Experiment gives TlCu2Te2 (I4/mmm) c = 15.21 Å (single crystal, single-crystal X-ray diffraction). PBE gives TlCu2Te2 [#139] an a of 4.027 Å and a length of lattice vector c of 15.68 Å.